{"formula": "Ba2GeSe4", "sg": "P21/m", "case": "Pb substituting for Ge, 1 in 4", "xc": "ωB97X", "calculated maximum bandgap in the neighbourhood of the Fermi energy [eV]": 6.601, "calculated ε(lowest unoccupied) − ε(highest occupied) [eV]": 6.601}
{"formula": "silicon(IV) oxide (SiO₂)", "sg": "#1", "case": "neutral O vacancy (V_{O}) (site 2 of 8), cell size N_atoms = 24", "xc": "HSE06", "calculated maximum bandgap in the neighbourhood of the Fermi energy [eV]": 6.194, "calculated ε(lowest unoccupied) − ε(highest occupied) [eV]": 6.194, "expt.": "undoped SiO2 (quartz, P3121): band gap 9.0 eV (approximate)"}
{"formula": "Mg₆S₅Se", "sg": "#12", "xc": "SCAN+rVV10", "calculated maximum bandgap in the neighbourhood of the Fermi energy [eV]": 3.167, "calculated ε(lowest unoccupied) − ε(highest occupied) [eV]": 3.167}
{"formula": "K₂NaLiTe₂", "sg": "#115", "xc": "DD-r2SCANH", "calculated maximum bandgap in the neighbourhood of the Fermi energy [eV]": 4.051, "calculated ε(lowest unoccupied) − ε(highest occupied) [eV]": 4.051}
{"formula": "Sn4PtS8Se2", "sg": "Cm", "case": "Br substituting for Se (site 2 of 2), 1 in 4", "xc": "r2SCAN+D3(BJ)", "calculated maximum bandgap in the neighbourhood of the Fermi energy [eV]": 1.351, "calculated ε(lowest unoccupied) − ε(highest occupied) [eV]": 0.000}
{"formula": "Mg2AlTaN4", "sg": "Pmn21", "case": "O substituting for N (site 3 of 3), 1 in 16", "xc": "r2SCAN0", "calculated maximum bandgap in the neighbourhood of the Fermi energy [eV]": 3.138, "calculated ε(lowest unoccupied) − ε(highest occupied) [eV]": 2.260, "total magnetization of the cell [μB]": 1, "largest on-site spin moment [μB]": 0.377}
{"formula": "Cu₂InAlO₄", "sg": "#12", "case": "neutral In vacancy (V_{In}), cell size N_atoms = 32", "xc": "r2SCAN+rVV10", "calculated maximum bandgap in the neighbourhood of the Fermi energy [eV]": 1.442, "calculated ε(lowest unoccupied) − ε(highest occupied) [eV]": 0.000}
{"formula": "scheelite-type YVO4", "sg": "I41/a", "xc": "r2SCAN0", "calculated maximum bandgap in the neighbourhood of the Fermi energy [eV]": 5.597, "calculated ε(lowest unoccupied) − ε(highest occupied) [eV]": 5.597, "expt.": "YVO4 (I41/amd): band gap 3.5 eV"}
{"formula": "HfMnO₄", "sg": "#13", "case": "N at the O position (N_{O}) (next to 2 Hf and 1 Mn), on 1 of 16 sublattice sites", "xc": "r2SCANh", "remark": "not the ground state; doubtful", "calculated maximum bandgap in the neighbourhood of the Fermi energy [eV]": 1.835, "calculated ε(lowest unoccupied) − ε(highest occupied) [eV]": 1.835, "total magnetization of the cell [μB]": 11, "largest on-site spin moment [μB]": 2.865}
{"formula": "Rb₂Cu₂HfTe₄", "sg": "#21", "xc": "ωB97X", "calculated maximum bandgap in the neighbourhood of the Fermi energy [eV]": 6.551, "calculated ε(lowest unoccupied) − ε(highest occupied) [eV]": 6.551}
{"formula": "Sn₂GeS₂Se₄", "case": "Bi at the Sn position (Bi_{Sn}) in a sheet, with 7.14% bismuth", "xc": "HISS", "calculated maximum bandgap in the neighbourhood of the Fermi energy [eV]": 0.830, "total magnetization of the cell [μB]": 1, "largest on-site spin moment [μB]": 0.161}
{"formula": "BiSeI", "sg": "P21/m", "case": "Br substituting for I, 1 in 8", "xc": "HSE06+D3(BJ)", "calculated maximum bandgap in the neighbourhood of the Fermi energy [eV]": 1.893, "calculated ε(lowest unoccupied) − ε(highest occupied) [eV]": 1.893, "expt.": "undoped BiSeI (Pnma): optical gap 1.28 eV (optical absorption)"}
{"formula": "bridgmanite (magnesium metasilicate)", "sg": "#62", "case": "Pb at the Mg position (Pb_{Mg}), on 1 of 8 sublattice sites", "xc": "B1WC", "calculated maximum bandgap in the neighbourhood of the Fermi energy [eV]": 5.011, "calculated ε(lowest unoccupied) − ε(highest occupied) [eV]": 5.011, "expt.": "undoped MgSiO3 (enstatite, Pbca): band gap 8.8 eV (300 K, normal-incidence specular reflectance)"}
{"formula": "GaSe", "case": "sheet", "xc": "HSE06", "calculated maximum bandgap in the neighbourhood of the Fermi energy [eV]": 2.924, "calculated ε(lowest unoccupied) − ε(highest occupied) [eV]": 2.924}
{"formula": "indium(II) sulfide (InS)", "sg": "#58", "case": "Zn at the S position (Zn_{S}), on 1 of 16 sublattice sites", "xc": "HSE06", "calculated maximum bandgap in the neighbourhood of the Fermi energy [eV]": 0.219, "calculated ε(lowest unoccupied) − ε(highest occupied) [eV]": 0.000, "expt.": "undoped InS (orthorhombic, Pnnm): band gap 2.11 eV (single crystal, 10 K, optical absorption)"}
{"formula": "3C-carborundum", "sg": "#216", "case": "O at the C position (O_{C}), on 1 of 27 sublattice sites", "xc": "HSE06", "calculated maximum bandgap in the neighbourhood of the Fermi energy [eV]": 2.063, "calculated ε(lowest unoccupied) − ε(highest occupied) [eV]": 0.402, "expt.": "undoped SiC (3C, F-43m): band gap 2.2 eV (298 K)"}
{"formula": "Ag₃PSe₄", "sg": "#31", "case": "Ge at the Ag position (Ge_{Ag}) (site 2 of 2), on 1 of 12 sublattice sites", "xc": "WC", "calculated maximum bandgap in the neighbourhood of the Fermi energy [eV]": 0.426, "calculated ε(lowest unoccupied) − ε(highest occupied) [eV]": 0.000}
{"formula": "Zn₅S₂SeTe₂", "sg": "#119", "case": "neutral interstitial Se (Seᵢ), cell size N_atoms = 30", "xc": "HSE06", "calculated maximum bandgap in the neighbourhood of the Fermi energy [eV]": 2.177, "calculated ε(lowest unoccupied) − ε(highest occupied) [eV]": 2.177}
{"formula": "ordered MgSe₀.₅Te₀.₅", "sg": "#160", "case": "neutral Te vacancy (V_{Te}), cell size N_atoms = 52", "xc": "HSE06", "calculated maximum bandgap in the neighbourhood of the Fermi energy [eV]": 2.070, "calculated ε(lowest unoccupied) − ε(highest occupied) [eV]": 2.070}
{"formula": "K₂YScTe₄", "sg": "#10", "case": "Br at the Te position (Br_{Te}) (next to 3 K, 1 Sc and 2 Y), on 1 of 16 sublattice sites", "xc": "HSE06", "calculated maximum bandgap in the neighbourhood of the Fermi energy [eV]": 1.824, "calculated ε(lowest unoccupied) − ε(highest occupied) [eV]": 0.000}
{"formula": "MgAl₂Se₄", "sg": "#111", "xc": "HSE06", "calculated maximum bandgap in the neighbourhood of the Fermi energy [eV]": 3.071, "calculated ε(lowest unoccupied) − ε(highest occupied) [eV]": 3.071}
{"formula": "Sc₂ZnO₄", "sg": "#160", "case": "S at the O position (S_{O}) (site 2 of 4), on 1 of 16 sublattice sites", "xc": "HSE06", "calculated maximum bandgap in the neighbourhood of the Fermi energy [eV]": 4.185, "calculated ε(lowest unoccupied) − ε(highest occupied) [eV]": 4.185}
{"formula": "α-plumbic oxide", "case": "H at the O position (H_{O}), on 1 of 16 sublattice sites", "xc": "HSE06", "calculated maximum bandgap in the neighbourhood of the Fermi energy [eV]": 1.016, "calculated ε(lowest unoccupied) − ε(highest occupied) [eV]": 0.000, "expt.": "undoped PbO2 (β, P42/mnm): optical gap 1.7 eV"}
{"formula": "Al₂B₃N₅", "sg": "#44", "xc": "HSE06", "calculated maximum bandgap in the neighbourhood of the Fermi energy [eV]": 4.474, "calculated ε(lowest unoccupied) − ε(highest occupied) [eV]": 4.474}
{"formula": "montebrasite (LiHAlPO₅)", "case": "Pb at the Al position (Pb_{Al}) (site 1 of 2), on 1 of 4 sublattice sites", "xc": "optB86b-vdW", "calculated maximum bandgap in the neighbourhood of the Fermi energy [eV]": 3.653, "calculated ε(lowest unoccupied) − ε(highest occupied) [eV]": 0.047}
{"formula": "gahnite (zinc aluminate)", "case": "Pd at the Al position (Pd_{Al}), on 1 of 8 sublattice sites", "xc": "DD-r2SCANH", "calculated maximum bandgap in the neighbourhood of the Fermi energy [eV]": 3.410, "calculated ε(lowest unoccupied) − ε(highest occupied) [eV]": 3.410, "total magnetization of the cell [μB]": 1, "largest on-site spin moment [μB]": 0.636}
{"formula": "X1-gadolinium orthosilicate", "case": "As at the Si position (As_{Si}), on 1 of 4 sublattice sites", "xc": "BEEF-vdW", "calculated maximum bandgap in the neighbourhood of the Fermi energy [eV]": 1.935, "calculated ε(lowest unoccupied) − ε(highest occupied) [eV]": 0.631, "expt.": "undoped Gd2SiO5 (P21/c): band gap 5.95 eV"}
{"formula": "Fr₂PdSe₂", "sg": "#71", "case": "neutral interstitial Se (Seᵢ), cell size N_atoms = 40", "xc": "HSE06", "calculated maximum bandgap in the neighbourhood of the Fermi energy [eV]": 1.730, "calculated ε(lowest unoccupied) − ε(highest occupied) [eV]": 1.730}
{"formula": "P₂WO₈", "sg": "#12", "case": "As at the P position (As_{P}) (site 1 of 2), with 12.5% arsenic", "xc": "r2SCAN+rVV10", "calculated maximum bandgap in the neighbourhood of the Fermi energy [eV]": 2.545, "calculated ε(lowest unoccupied) − ε(highest occupied) [eV]": 2.545}
{"formula": "CdCoC₂O₆", "sg": "#148", "case": "neutral C-on-Cd antisite defect (C_{Cd}), cell size N_atoms = 40", "xc": "r2SCAN+rVV10", "calculated maximum bandgap in the neighbourhood of the Fermi energy [eV]": 1.458, "calculated ε(lowest unoccupied) − ε(highest occupied) [eV]": 1.458}
{"formula": "cadmium carbodiimide (CdCN₂)", "sg": "#166", "case": "Se at the Cd position (Se_{Cd}), on 1 of 8 sublattice sites", "xc": "GW (G0W0@r2SCAN)", "calculated maximum bandgap in the neighbourhood of the Fermi energy [eV]": 3.420, "calculated ε(lowest unoccupied) − ε(highest occupied) [eV]": 3.420}
{"formula": "LiScPb2O6", "sg": "R3", "xc": "PBE0", "remark": "doubtful", "calculated maximum bandgap in the neighbourhood of the Fermi energy [eV]": 3.064}